Simulation summary

When tungsten molybdenum nitride (WMoN2) (space group #187) is calculated with PW91, the DOS within ~0.2 eV of E_F is 0.548 states/eV per atom and the Fermi-surface average of v_F is 6.128 10⁵ m/s.
We ran GFN1-xTB (tight binding) on In2Al3P2As3 (space group R3m) (at 4 GPa) (remark: without LO-TO splitting) and found that its ω_max(Γ) is 458 cm-1.
When gallium aluminum nitride (GaAlN2) (space group #156) (under biaxial strain of +3% in the (0001) plane) is calculated with PET-MAD-S 1.6 (machine-learned potential), the strain energy E_s is 26.07 meV/atom and the average in-plane stress (tensile positive) is 12.16 GPa.
We ran PBEsol on tin antimonide (Sn3Sb4) (space group #176) (at 3 GPa) and found that its mean atomic volume is 25.3 Å³ per atom.
When SiO2 (rutile (stishovite), P42/mnm) is measured, the highest zone-centre phonon is 967 cm⁻¹ (Raman scattering). We ran PBE on β-quartz silica (remark: without LO-TO splitting) and found that its ω_max(Γ) is 1154 cm-1.
When zinc mercury iodide (ZnHgI4) (space group #115) (+2.4% biaxial strain in (001), no Poisson relaxation) is calculated with PBE+D3(BJ) (remark: without LO-TO splitting), the ω_max(Γ) is 184 cm-1.
We ran WC on the Ta-Mo-Re compound TaMoRe2 (space group #10) and found that its DOS within ~0.2 eV of E_F is 0.792 states/eV per atom and its Fermi-surface average of v_F is 5.348 10⁵ m/s.
Experiment gives unstrained InP (F-43m) an electron mass of 0.078 m_e (298 K). When indium phosphide (under biaxial strain of +2.4% in the (001) plane) is calculated with PBEsol, the electron effective mass m* is 0.04 m_0.